SevenNet-l3i5 (machine-learned potential) gives LaCuSb2O7Cl (P4/mmm, No. 123) a lowest optical phonon at the zone centre (negative if imaginary) of -129.6 cm⁻¹. PBEsol predicts that barium tetragermanate (P321, No. 150) ((11-20)-plane biaxial strain: +1.6%) has a lowest optical phonon at the zone centre (negative if imaginary) of 46.32 cm⁻¹, a mean electronic relative permittivity of 3.539 and a long-wavelength refractive index (mean over directions) of 1.881. When unstrained BaGe4O9 (P321) is measured, the refractive index is 1.797 (at 589 nm, in the basal plane, polarizing microscope). SevenNet-l3i5 (machine-learned potential) predicts that BaPbRuGe2 (I4mm, No. 107) has a lowest optical phonon at the zone centre (negative if imaginary) of 37.69 cm⁻¹. PBEsol predicts that Au3Sn (Pmmn) has a lowest optical phonon at the zone centre (negative if imaginary) of 33.97 cm⁻¹.